Calculated properties

Task: estimate the r²SCAN result for HLuTe (P6̄m2).
Answer: theoretical electronic band gap 1.85 eV

Task: estimate the GGA-PBEsol result for Fe₅TaTi₄ (P4/mmm).
Answer: cell volume per atom 12.7 Å^3/atom

Measurements on H4N2Sr (I41/amd) find a volume of 11.58 Å³/atom (diffraction).
Task: estimate the r²SCAN result for H₄N₂Sr (I4₁/amd).
Answer: cell volume per atom 11.7 Å^3/atom

Task: estimate the DFT-LDA result for Re substituting for Ni in Ni3C (R-3c) (1 in 24) (remark: doubtful: it includes the strain energy of another functional's geometry).
Answer: energy of substitution 0.91 eV

Task: estimate the HSE result for a (0 1 0)-oriented surface of Ba₅Ca (Amm2) (slab thickness = 8.5 Å) (remark: doubtful: it includes the strain energy of another functional's geometry).
Answer: specific surface energy 0.32 J m-2

Task: estimate the vdW-DF3-opt1 result for Al₄Rh₅Zr (P4/mmm) (remark: doubtful: it includes the strain energy of another functional's geometry).
Answer: ΔEf -1.02 eV atom⁻¹

Task: estimate the N12 result for Al₉As₂Ga₆P₁₀Sb₃ (C2) (mid pair).
Answer: theoretical maximum gap around the Fermi energy 0.869 eV and theoretical energy of the lowest unoccupied state relative to the highest occupied state 0.869 eV

Task: estimate the DFT-LDA result for a (1 0 0)-oriented surface of Au₄GaSb₂Sn (I4/mmm) (slab thickness = 14.0 Å).
Answer: work function Φ 4.78 eV

Task: estimate the r²SCAN result for a neutral Mg-on-Zn antisite (site 2 of 4) in Mg3ScZn8 (P3m1) (36-atom cell, from the pure elements).
Answer: formation energy 0.67 eV

Task: estimate the r²SCAN result for the Vac_{Mo}⁰ defect in CuHfMoTi (P4mm) (32 atoms per supercell).
Answer: largest displacement of a host atom 0.061 angstrom

Q: What does Stillinger-Weber (force field) give for HgS₃Zn₂ (R3m)?
A: The compression modulus is 86 GPa.

Q: What does SevenNet-l3i5 (machine-learned potential) give for a (0 0 1)-oriented surface of Co₄MgSn₆ (I4̄2m) (slab thickness = 9.3 Å)?
A: The specific surface energy is 0.60 J m-2.

Task: estimate the WC result for the (10-11) surface of RhPt (R-3m) (7.0 Å film).
Answer: work function Φ 5.32 eV

Q: What does HSE give for a vanadium dopant on an Al site (site 1 of 3) in Al₂Ti (Cmmm) (substituted fraction x = 1/24) (remark: doubtful: it includes the strain energy of another functional's geometry)?
A: The energy of substitution is 0.27 eV.

Q: What does HSE give for the Mn_{Cr} defect in CrIrTi₂ (P4/mmm) (25% Mn doping) (remark: doubtful)?
A: The net spin magnetic moment per cell is 2.606 μB and the maximum spin magnetic moment on a single atom is 2.077 μB.

Task: estimate the PET-OMAD-S (machine-learned potential) result for In₃Pd₆Sn₅ (Cm).
Answer: ΔEf -0.46 eV atom⁻¹

Task: estimate the BEEF-vdW result for a (1 1 0)-oriented surface of Pt₂RhZn₃ (P4/mmm) (slab thickness = 10.7 Å) (remark: doubtful).
Answer: electronic DOS in a window of about ±0.2 eV centered on the Fermi energy 0.416 states/eV per atom

Q: What does HSE give for the Ge_{Sb} defect (site 2 of 2) in KRbS₄Sb₂ (C2) (substituted fraction x = 1/8)?
A: The energy of substitution is 0.67 eV.

Q: What does WC give for a (110) slab of boron monoarsenide (BAs) (t ≈ 12 Å, outermost As atoms replaced with Sb)?
A: The work function Φ is 4.49 eV.

Q: What does GGA-PBEsol give for GaO₃Ti (R3c)?
A: The cell volume per atom is 10.2 Å^3/atom.

Q: What does r2SCAN+SOC give for the Nᵢ⁰ defect in Au₃CuGa₄Sr₂ (C222) (30-atom cell, chemical potentials of the pure elements) (remark: doubtful: it includes the strain energy of another functional's geometry)?
A: The formation energy is 0.59 eV.

Q: What does PET-OMAD-S (machine-learned potential) give for a (1 1 0)-oriented surface of In₃PtY₄ (P4/mmm) (slab thickness = 7.5 Å)?
A: The specific surface energy is 0.92 J m-2.

Task: estimate the GGA-PBEsol result for CrRh₂ (I4₁/amd).
Answer: cell volume per atom 13.0 Å^3/atom

Q: What does GGA-PBEsol give for the As_{Se} defect (site 1 of 2) in BeCdSe₂ (Pmc2₁) (substituted fraction x = 1/16)?
A: The unit-cell parameter a is 3.823 angstrom, the length of lattice vector b is 6.979 angstrom, the cell length c is 6.531 angstrom, the doped-site bond distance d_avg, averaged over the 2 nearest neighbours is 2.244 angstrom and the ΔV_atom/V_atom is -0.338 %.